Calculated properties

DD-PBE0 predicts that an As dopant on a N site in MnCN2 [R-3m, no. 166] (1 in 16) has a calculated maximum bandgap in the neighbourhood of the Fermi energy of 2.110 eV, a calculated occupied-unoccupied gap of 2.110 eV, a cell spin magnetic moment of 0.000 Bohr magnetons and a maximum site-projected spin moment of 4.396 Bohr magnetons. When undoped MnCN2 (R-3m) is measured, the band gap is 3.4 eV (powder, 295 K, N K-edge X-ray emission and absorption).
r2SCAN+D3(BJ)-ATM predicts that a (11-20)-oriented V4InAlC2 surface [P-6m2, no. 187] (5.9 Å film) has a γ_surf of 2.85 J m-2.
rMS-RPBEl gives a neutral Hg-on-Te antisite (site 4 of 5) in Hg7Se2Te5 [Cm, no. 8] (42-atom cell, from the pure elements) (remark: doubtful: it includes the strain energy of another functional's geometry) an energy of formation of 1.47 eV.
r2SCAN predicts that a neutral Si vacancy in Ta5Ga2Si [Fmmm] (32-atom cell, from the pure elements) has an energy of formation of 5.39 eV.
HSE06 predicts that a neutral Se-on-Sn antisite in a sheet of MnSnSe4 (36-atom cell, from the pure elements) (remark: doubtful: it includes the strain energy of another functional's geometry) has an energy of formation of 1.64 eV.
HSE06 gives Y2Sc2Sb3Te [Cmmm, no. 65] (remark: doubtful: it includes the strain energy of another functional's geometry) an enthalpy of mixing ΔH_mix from the Cmmm end members Sc4Sb3Te and Y4Sb3Te of 35.67 meV atom⁻¹.
PBEsol gives a neutral Si vacancy (site 1 of 2) in TiSi3O8 [C2, no. 5] (24-atom cell, from the pure elements) an energy of formation of 16.34 eV.
MS-PBEl predicts that a neutral Y vacancy (8-fold site) in CaMg5Y4 [P4/mmm, no. 123] (40-atom cell, from the pure elements) (remark: doubtful: it includes the strain energy of another functional's geometry) has an energy of formation of 1.88 eV.